Calculated properties

Formula; Symmetry; Case; Method; Result; measured
ordered Mg0.5Cd0.5; P3m1; -; GGA-PBE; "lattice parameter a 3.225 angstrom; c lattice constant 14.86 angstrom; density 5.091 g/cm^3; mean NN distance 3.072 angstrom; shortest bond length from Mg to its first coordination sphere 3.067 angstrom; largest Mg–ligand distance in the first coordination shell 3.225 angstrom"; -
ordered ScIn0.5Ga0.5O3; Cm; +1.5% uniaxial strain along [010]; GGA-PBE; "lattice parameter a 11.47 angstrom; b 3.265 angstrom; c lattice constant 7.106 angstrom; density 4.829 g/cm^3; mean NN distance 1.991 angstrom; shortest bond length from In to its first coordination sphere 2.045 angstrom"; -
ordered Hg0.5Zn0.5Te; P-4m2; -; GGA-PBE; "lattice parameter a 4.524 angstrom; c lattice constant 6.455 angstrom; density 6.550 g/cm^3; mean NN distance 2.741 angstrom; shortest bond length from Hg to its first coordination sphere 2.862 angstrom; largest Hg–ligand distance in the first coordination shell 2.862 angstrom"; -
FeB2; P6/mmm; +1.2% uniaxial strain along [0001]; GGA-PBEsol; "lattice parameter a 3.023 angstrom; c lattice constant 2.688 angstrom; density 6.044 g/cm^3; mean NN distance 1.898 angstrom; shortest bond length from B to its first coordination sphere 1.746 angstrom; largest B–ligand distance in the first coordination shell 1.746 angstrom"; unstrained FeB2 (P6/mmm): a = 3.045, c = 3.035 Å (diffraction)